Calculated properties

Compound & Space group & System & Theory & Remark & Result & measured \\
\hline
In2AgMnSeS3 & #8 & - & MACE-MPA-0 (machine-learned potential) & - & E_form -0.45 eV per atom & - \\
SnIn2GeTe4 & #10 & - & PBEsol & - & density of electronic states g(E) within roughly 0.4 eV on either side of the Fermi level 0.405 states/eV per atom; modulus of rigidity (Hill average) 15.97 GPa; Hill-averaged Young's modulus 43.23 GPa; Poisson's ratio (Hill) 0.353 & - \\
Hg3CdSe2Te2(11-20) surface & #160 & 4.5 Å film & HSE12 & - & electron affinity (EA) 3.53 eV & - \\
Ti8Ir2AgAu & I4/mmm & - & MS2 & - & density of electronic states g(E) within roughly 0.4 eV on either side of the Fermi level 0.535 states/eV per atom & - \\
NiCuAl2 intermetallic & #160 & (11-20)-oriented surface, 4.1 Å film & LDA & - & work function Φ 4.28 eV & - \\
indium(II) telluride (InTe) & #166 & 2D sheet, 2 layers & optB86b-vdW & - & directionally averaged hole effective mass (harmonic mean) 1.651 m0 & - \\
TeSeO4 & Pmc21 & - & LDA & - & effective mass of electrons 0.85 m0 & - \\
ZrAl2Si (zirconium aluminum silicide) & #139 & Sn on the Al site, 1 in 18 & SG4 & - & density of electronic states g(E) within roughly 0.4 eV on either side of the Fermi level 0.377 states/eV per atom & - \\
ordered Mg0.25Zn0.75O & #11 & N on the O site (next to 3 Mg and 3 Zn), 1 in 16 & vdW-DF-cx & - & calculated largest energy gap near the Fermi level 1.214 eV; calculated HOMO-LUMO gap 0.000 eV & Mg0.25Zn0.75O (alloy, wurtzite, P63mc): band gap = 3.8 eV (film, 300 K, optical absorption) \\
MgSbSe2I & C2/m & (010) surface, 6.1 Å film & HSE06 & - & electron affinity (EA) 4.41 eV & - \\
ZnCdSi2As4 & #82 & Tl on the Cd site, 1 in 5 & HSE06 & doubtful: it includes the strain energy of another functional's geometry & energy of substitution 1.84 eV & - \\
TiCuSb (titanium copper antimonide) & #139 & neutral native Cu interstitial, 30-atom cell, from the pure elements & PBEsol & - & formation energy 1.39 eV & - \\
γ-Ti3O5 & C2/c & Se substituting for O (site 1 of 3), 1 in 20 & r2SCAN & - & lattice parameter a 10.07 Å; b-axis length 5.180 Å; unit cell dimension c 7.390 Å; ⟨d⟩ from the doped site to its 4 NNs 2.418 Å; volume change per atom 4.865 % & - \\
ZrCoPt2 & - & (100) film, about 8 Å thick ({110} on the underlying tetragonal axes), with Ir for the outermost Co & BEEF-vdW & - & density of electronic states g(E) within roughly 0.2 eV on either side of the Fermi level 0.803 states/eV per atom; spin polarization near E_F -21.51 %; largest local magnetic moment (spin contribution) 1.322 μ_B & - \\
IrIn3 intermetallic & #62 & (110)-oriented surface, 11.1 Å film & vdW-DF-C09 & - & density of electronic states g(E) within roughly 0.2 eV on either side of the Fermi level 0.425 states/eV per atom & - \\
chalcopyrite copper thiogallate & #122 & Bi on the S site, 1 in 16 & LDA & doubtful & net μ_spin per cell 0.000 μ_B; largest local magnetic moment (spin contribution) 0.000 μ_B & - \\
PtTaSe3Te & #8 & - & vdW-DF3-opt1 & doubtful: it includes the strain energy of another functional's geometry & E_form -0.48 eV per atom & - \\
Au4Cu intermetallic & #139 & - & PET-MAD-S 1.6 (machine-learned potential) & - & bulk modulus B 124 GPa & - \\
tiemannite (mercury(II) selenide) & - & S on the Se site, 1 in 27 & r2SCAN & - & calculated HOMO-LUMO gap 0.000 eV & - \\
Ti3Co intermetallic & #44 & (100)-oriented surface, 8.6 Å film & vdW-DF3-opt2 & - & density of electronic states g(E) within roughly 0.2 eV on either side of the Fermi level 1.444 states/eV per atom & - \\
ZnCd3S2Te2 & #6 & P on the S site (next to 4 Cd), 1 in 8 & PET-MAD-S 1.6 (machine-learned potential) & - & energy of substitution 1.72 eV & - \\
TiPtSi (titanium platinum silicide) & #62 & neutral C interstitial, 24-atom cell, from the pure elements & rMS-RPBEl & doubtful: it includes the strain energy of another functional's geometry & formation energy 2.21 eV & - \\
La3PAs2 & Immm & (010) surface, 12.1 Å film & PBEsol & - & work function Φ 3.71 eV & - \\
Fe3SnC & Pm-3m & As substituting for Sn, 1 in 8 & r2SCAN & - & density of electronic states g(E) within roughly 0.4 eV on either side of the Fermi level 0.816 states/eV per atom & - \\
WNiSrRaO6 & #216 & N on the O site, 1 in 24 & HSE06 & not the ground state; doubtful: the moment doesn't fit the electron count, so bands are partly filled on this k-mesh & calculated largest energy gap near the Fermi level 2.659 eV; calculated HOMO-LUMO gap 0.000 eV; net μ_spin per cell 8 μ_B; largest local magnetic moment (spin contribution) 1.781 μ_B & - \\
Ti2HfGeO8 & #8 & In on the Ti site (5-fold site), 1 in 6 & r2SCAN & - & net μ_spin per cell 1 μ_B; largest local magnetic moment (spin contribution) 0.818 μ_B & - \\
Ir4Ni intermetallic & #166 & (10-11)-oriented surface, 4.6 Å film & PBEsol & - & surface energy 3.09 J m-2 & - \\
Cu2Ag2TiTe4 (copper silver titanium telluride) & #5 & - & GAM & - & E_form -0.11 eV per atom & - \\
CoNiCuSi & F-43m & neutral Ni-on-Cu antisite, 32-atom cell, from the pure elements & PET-OMat-S (machine-learned potential) & - & formation energy -0.12 eV & - \\
calcium nickel nitride (CaNiN) & #131 & Mg on the Ni site, 1 in 8 & r2SCAN+rVV10 & doubtful: it includes the strain energy of another functional's geometry & energy of substitution 0.55 eV & - \\
Cd5ZnSe6 (cadmium zinc selenide) & #1 & neutral Se vacancy defect (site 4 of 6), 24-atom cell, from the pure elements & LDA & - & formation energy 2.76 eV & - \\
Mg4Au2Sn intermetallic & #166 & (10-11)-oriented surface, 11.9 Å film & PBEsol & - & density of electronic states g(E) within roughly 0.2 eV on either side of the Fermi level 0.360 states/eV per atom & - \\